monoclinic ordered Ga₀.₇₅Al₀.₂₅N (space group Cm), +2% isotropic strain within the (100) plane | LDA | average volume per atom: 11.3 A^3/atom
orthorhombic Nb₂TaC₃ (space group Immm) | GGA-PBEsol | average volume per atom: 11.0 A^3/atom
hexagonal Ga₃N₂P (space group P6₃mc) | GGA-PBEsol | average volume per atom: 14.0 A^3/atom
monoclinic Ta₂S₅ (space group C2/m) | PET-MAD-S 1.6 (machine-learned potential) | average volume per atom: 30.1 A^3/atom
LaScS3 (space group Pnma), -2.25% biaxial strain in the (010) plane | PET-MAD-S 1.6 (machine-learned potential) | average volume per atom: 22.4 A^3/atom
monoclinic Mo₂W₂S₃Se₅ (space group Pm), +1.2% isotropic strain within the (001) plane | PBE+D3(BJ) | average volume per atom: 19.3 A^3/atom
monoclinic rhodium monosilicide (space group P2₁/c), uniaxial [001] strain of -2.4% | PET-OMAD-S (machine-learned potential) | average volume per atom: 12.8 A^3/atom; vs observed: unstrained RhSi (P21/c): volume = 13.04 Å³/atom (diffraction)
HfZrO4 (space group Cmmm) | GGA-PBEsol | average volume per atom: 12.6 A^3/atom
CsCl-type thallous iodide (space group Pm3̄m) | GGA-PBEsol | average volume per atom: 35.2 A^3/atom; vs observed: volume = 36.99 Å³/atom (diffraction)
WRe (space group Cmmm) | GGA-PBE | average volume per atom: 15.6 A^3/atom
tetragonal VFeMg₂O₆ (space group P4/mmm) | PET-OMat-S (machine-learned potential) | average volume per atom: 11.0 A^3/atom
orthorhombic InSc₆N₇ (space group Immm), uniaxial [010] strain of -1.5% | GGA-PBE | average volume per atom: 11.7 A^3/atom